Simulation summary

ordered Ge₀.₁₂₅Si₀.₈₇₅ (P4̄m2), (001) biaxial strain, ε∥ = +4.5%, ε⊥ = 0 by r2SCAN -> E(ε) − E(0) 52.10 meV/atom, ⟨σ∥⟩ (tension positive) 8.308 GPa
Ti₆SeO₅ (P6̄2m) by r2SCAN -> lowest optical phonon frequency at Γ (imaginary shown as negative) 172.1 1/cm
MnRb₂Cl₅Br (I4mm) by r2SCAN -> lowest optical phonon frequency at Γ (imaginary shown as negative) 43.74 1/cm
PbZn3Te4 (P-43m) by r2SCAN -> atomic volume 33.0 Å³/atom
Cu₂CaS₂ (P3̄m1) by r2SCAN -> atomic volume 17.1 Å³/atom
Bi₂MgO₆ (P3̄1m) by PBEsol (remark: doubtful) -> mh* (harmonic average over directions) 3.896 mₑ
delta-tungsten mononitride by LDA -> atomic volume 9.9 Å³/atom [lab value: volume = 10.23 Å³/atom (diffraction)]
magnesium metasilicate ilmenite, under +2.25% shear between [112̄0] and [0001] by PBEsol -> computed band gap Eg 5.99 eV [lab value: unstrained MgSiO3 (enstatite, Pbca): band gap = 8.8 eV (300 K, normal-incidence specular reflectance)]